Q: What does DFT (r2SCAN) give for hexagonal LiSrSb (lithium strontium antimonide) in P6<sub>3</sub>/mmc?
A: The mean atomic volume is 28.2 Å^3/atom.
Experimentally, LiSrSb (Pnma) has a volume of 27.29 Å³/atom (diffraction).

Q: What does DFT (r2SCAN) give for LuBi(BO3)2 in Pmn21?
A: The D<sub>calc</sub> is 7.56 g/cm3 and the atomization energy per atom is 6.18 eV/atom.

Q: What does r2SCAN+U give for orthorhombic FePdSn<sub>2</sub>O<sub>6</sub> (iron palladium tin oxide) in Cmmm?
A: The maximum local magnetic moment is 3.57 μ_B, the magnetic polarization J is 0.00 T and the lowest energy among non-FM spin configurations, referenced to FM is -2 meV per magnetic atom.

Q: What does DFT (r2SCAN) give for galaxite (MnAl<sub>2</sub>O<sub>4</sub>)?
A: The bulk modulus B<sub>0</sub> is 200 GPa.
In experiments on it, the bulk modulus is 200 GPa (single crystal, Brillouin scattering).